Calculated properties

With DFT-r2SCAN, we obtain for Nb (Im-3m) (-3% uniaxial strain along [001]) an electronic density of states near the Fermi level (within about 0.2 eV) of 1.483 states/eV per atom, a ⟨v<sub>F</sub>⟩ of 5.619 10⁵ m/s, an energy relative to the unstrained structure of 7.114 meV per atom and a uniaxial tensile stress (negative in compression) of -4.055 GPa.
With DFT-PBEsol, we obtain for RbKCu<sub>4</sub>Cl<sub>4</sub>I<sub>2</sub> (No. 6) an average volume per atom of 25.5 Å3/atom.
Calculations on the Co-Zn compound CoZn (No. 59) (lattice parameters set to PdZn values) with PBEsol+SOC yield an electronic density of states near the Fermi level (within about 0.2 eV) of 0.930 states/eV per atom, a maximum atom-resolved spin moment of 1.558 μB and a magnitude of the largest atomic orbital magnetic moment of 0.118 μB.
Calculations on the potassium copper zinc oxide KCuZnO<sub>2</sub> (No. 12) with DFT-PBEsol yield an electronic density of states near the Fermi level (within about 0.2 eV) of 0.167 states/eV per atom.
With MACE-MPA-0 (machine-learned potential), we obtain for the barium yttrium lithium selenide BaYLiSe<sub>3</sub> (No. 63) an average volume per atom of 27.1 Å3/atom.
With PET-OMat-S (machine-learned potential), we obtain for CsMg<sub>4</sub>SbAs<sub>2</sub> (No. 123) an average volume per atom of 29.6 Å3/atom.
Calculations on the iron nickel boride Fe<sub>2</sub>NiB<sub>3</sub> (No. 155) with PET-OMat-S (machine-learned potential) yield an average volume per atom of 8.4 Å3/atom.
Calculations on the hafnium zirconium titanium oxide Hf<sub>2</sub>Zr<sub>2</sub>TiO<sub>10</sub> (No. 160) with DFT-r2SCAN yield an enthalpy of formation of -3.64 eV per atom.
Calculations on the potassium silver platinum fluoride KAgPtF<sub>6</sub> (No. 149) with PET-MAD-S 1.6 (machine-learned potential) yield a B<sub>0</sub> of 25 GPa.
Calculations on WMo<sub>2</sub>S<sub>2</sub>Se<sub>4</sub> (No. 156) with rev-vdW-DF2 yield a harmonic mean of the directional hole effective masses of 0.961 mₑ.
With rev-vdW-DF2, we obtain for Sn3PtS6Se2 (P3m1) a computed minimum vertical band gap of 1.199 eV.
With vdW-DF2, we obtain for RuFe3Ga4 (P4/mmm) a magnetic moment per atom of 0.31 μB per atom.
Calculations on the Cr-Ru-Sn compound CrRu<sub>6</sub>Sn (No. 123) with MS1 yield an electronic density of states near the Fermi level (within about 0.2 eV) of 1.266 states/eV per atom.
With MACE-MPA-0 (machine-learned potential), we obtain for the Zr-Cu-Ni-Ga compound Zr<sub>8</sub>CuNiGa<sub>2</sub> (No. 89) (remark: doubtful: the cell is unstable against strain in DFT) a modulus of rigidity (Hill average) of 30.57 GPa, an isotropic Young's modulus in the Voigt–Reuss–Hill (VRH) scheme of 83.37 GPa, a C11 of 142.0 GPa, a C12 of 99.43 GPa, a C13 of 75.39 GPa and a C33 of 135.6 GPa.
With DFT-r2SCAN, we obtain for La4RhAg3 (Pmm2) a frequency of the lowest Γ-point optical mode (negative values denote imaginary frequencies) of 23.59 cm-1.
Calculations on LiMgPdSn-type CrFeCoGe (biaxial ε<sub>∥</sub> = +0.8%, (001) plane) with DFT (LDA) yield a magnetic moment per atom of 0.75 μB per atom. Experiment gives unstrained CrFeCoGe (F-43m) a saturation moment per atom of 0.75 μB (polycrystal, 5 K, M(H) in a PPMS).
Calculations on Ag2PbSiSe2Te2 (C2) with DFT-r2SCAN yield an enthalpy of formation of -0.29 eV per atom.
With DFT-PBEsol, we obtain for the Co-Pt-Sn compound CoPt<sub>6</sub>Sn (No. 123) ((001)-plane biaxial strain: +2%, cell clamped out of plane) (remark: doubtful) a MAE (positive for easy axis) of 0.003 meV per atom and a magnetocrystalline anisotropy energy density (positive for an easy axis) of 0.034 MJ/m³.
Calculations on the lithium magnesium fluoride Li<sub>2</sub>MgF<sub>4</sub> (No. 65) with DFT-HSE06 yield an average volume per atom of 10.3 Å3/atom.
Calculations on Hf<sub>2</sub>VSe<sub>4</sub>Te<sub>2</sub> (No. 8) with r²SCAN+D3(BJ) yield a magnetic moment per atom of 0.17 μB per atom.
With DFT-PBEsol, we obtain for the strontium cobalt platinum oxide Sr<sub>3</sub>CoPtO<sub>6</sub> (No. 167) an enthalpy of formation of -1.95 eV per atom.
Calculations on the Sc-Ta-Co compound Sc<sub>2</sub>TaCo (No. 44) (biaxial ε<sub>∥</sub> = -1%, (010) plane) with r²SCAN+rVV10 yield an average volume per atom of 17.7 Å3/atom.
With r²SCAN+rVV10, we obtain for the tin sulfide SnS (No. 31) (remark: doubtful: it relaxed to a cell whose proportions differ from the given one's by over 8%) an enthalpy of formation of -0.52 eV per atom. Experimentally, SnS (Pnma) has a formation enthalpy of -100 kJ/mol (298 K).
With MACE-MPA-0+D3(BJ) (machine-learned potential), we obtain for C<sub>6</sub>H<sub>13</sub>ClN<sub>2</sub> (No. 36) (at 1 GPa) an average volume per atom of 8.8 Å3/atom. Experimentally, C6H13ClN2 (Cmc21) at ambient pressure has a volume of 8.63 Å³/atom (295 K, diffraction).
Calculations on AgPbOBr (P4/nmm) with DFT-r2SCAN (remark: doubtful: it includes the strain energy of another functional's geometry) yield an enthalpy of formation of -0.85 eV per atom.
Calculations on the silver iron oxide AgFeO<sub>2</sub> (No. 194) (FM configuration) with DFT-r2SCAN yield a magnetic moment per atom of 1.24 μB per atom.
With DFT-HSE06, we obtain for fcc Co (remark: doubtful: it includes the strain energy of another functional's geometry) an energy difference ΔE with respect to the Pm-3n phase of -134.9 meV per atom.
Calculations on the Ru-Pd compound RuPd<sub>5</sub> (No. 12) with r²SCAN-L yield a computed E<sub>gap</sub> of 0.00 eV.
With MACE-MPA-0 (machine-learned potential), we obtain for the Ir-Co-Ni-Al compound IrCo<sub>2</sub>NiAl<sub>4</sub> (No. 166) an average volume per atom of 12.3 Å3/atom.
With vdW-DF, we obtain for the Mo-Pt compound MoPt<sub>3</sub> (No. 59) an average volume per atom of 16.1 Å3/atom.
With DFT-HSE06, we obtain for La<sub>2</sub>Ti<sub>2</sub>HfZrPt<sub>4</sub> (No. 21) an enthalpy of formation of -0.98 eV per atom.
Calculations on SrRh<sub>2</sub>SiGe (No. 107) with PET-MAD-S 1.6 (machine-learned potential) yield a Debye temperature Θ<sub>D</sub> from the average sound velocity of 371.0 K.